Computed values

Ag2LiZn [P4/mmm]; PBEsol; volume per atom: 14.9 Å³ per atom
rhombohedral Li1 Na1 Nb1 S6 Ta1 [R3]; PBE; volume per atom: 20.8 Å³ per atom
tetragonal Au2 Na2 Se1 Te1 [P4mm]; PBEsol; volume per atom: 22.8 Å³ per atom
monoclinic Bi1 Ge2 Sb1 Se5 [Cm]; PET-MAD-S 1.6 (machine-learned potential); volume per atom: 28.1 Å³ per atom
zinc blende SiGe; PW91; volume per atom: 21.9 Å³ per atom
rhombohedral Au1 Ir1 Sn2 Zr2 [R3m]; MACE-MPA-0 (machine-learned potential); volume per atom: 22.4 Å³ per atom
triclinic Nb1 Se7 Ta1 Te1 [P1]; SevenNet-0 (machine-learned potential); volume per atom: 25.4 Å³ per atom
monoclinic Mg1 O3 Ti1 [C2/m]; rigid-ion Morse (force field); volume per atom: 11.4 Å³ per atom [observed: Mg1 O3 Ti1 (R-3): volume 10.25 Å³/atom (diffraction)]
Cu3O4 [Fd-3m]; CHGNet 0.3.0 (machine-learned potential); volume per atom: 10.3 Å³ per atom
tetragonal N1 Zr1 [I4/mmm]; PBE; volume per atom: 12.1 Å³ per atom [observed: N1 Zr1 (Fm-3m): volume 11.99 Å³/atom (diffraction)]
rock-salt PbSe [Fm-3m]; PET-OMat-S (machine-learned potential); volume per atom: 30.0 Å³ per atom [observed: volume 28.45 Å³/atom (120 K, diffraction)]
rhombohedral In1 Sb1 Se1 Te2 [R3m]; PET-OMAD-S+D3(BJ) (machine-learned potential); volume per atom: 27.2 Å³ per atom
trigonal Bi2 Ga1 In1 [P3m1]; PBE; volume per atom: 36.7 Å³ per atom
tetragonal Al1 In1 [P4/mmm]; r²SCAN; volume per atom: 21.3 Å³ per atom
chernovite-(Y) (YAsO4); PBEsol; volume per atom: 13.1 Å³ per atom [observed: volume 12.40 Å³/atom (diffraction)]
Pd4SnPbGe2 [Cc]; LDA; volume per atom: 17.4 Å³ per atom
3R-NbS2; PBE+D3(BJ); volume per atom: 18.5 Å³ per atom
ε-Ag3Sn [Pmmn]; optB88-vdW; volume per atom: 19.6 Å³ per atom [observed: volume 18.49 Å³/atom (diffraction)]
orthorhombic Ge1 Ir1 Pt1 Si1 [Pmn2_1]; r²SCAN; volume per atom: 15.3 Å³ per atom
PbCdTe2 [R-3m]; PBEsol; volume per atom: 30.1 Å³ per atom
orthorhombic Ir1 Nb1 Si1 [Pnma]; PBEsol; volume per atom: 14.6 Å³ per atom [observed: volume 14.76 Å³/atom (diffraction)]
rhombohedral As1 Hg1 K4 P1 [R3m]; PBEsol; volume per atom: 36.1 Å³ per atom
orthorhombic Ge1 Pd1 Pt1 Si1 [Pmn2_1]; PBEsol; volume per atom: 15.4 Å³ per atom
CGeSi6 [P3m1]; PET-MAD-S 1.6 (machine-learned potential); volume per atom: 17.8 Å³ per atom
orthorhombic Ge1 Mo1 Si3 W1 [Amm2]; PET-MAD-S 1.6 (machine-learned potential); volume per atom: 13.7 Å³ per atom
beta-Li3PO4 [Pmn2_1]; PBE; volume per atom: 10.1 Å³ per atom [observed: volume 9.72 Å³/atom (diffraction)]
monoclinic Mo3 S3 Se7 W2 [Cm]; r²SCAN+D3(BJ); volume per atom: 19.8 Å³ per atom
monoclinic Ge1 Li1 O5 Ta1 [C2/c]; PBE; volume per atom: 12.8 Å³ per atom [observed: volume 12.59 Å³/atom (diffraction)]
rhombohedral Bi1 S2 Tl1 [R-3m]; LDA; volume per atom: 25.7 Å³ per atom [observed: volume 26.59 Å³/atom (295 K, diffraction)]
cubic Si1 Sn1 [Fm-3m]; GFN1-xTB (tight binding); volume per atom: 19.6 Å³ per atom
cubic As1 Ga4 P3 [P-43m]; PET-OMAD-S (machine-learned potential); volume per atom: 20.7 Å³ per atom
orthorhombic Al4 As4 Ga2 P1 Sb1 [C222]; PBE; volume per atom: 24.1 Å³ per atom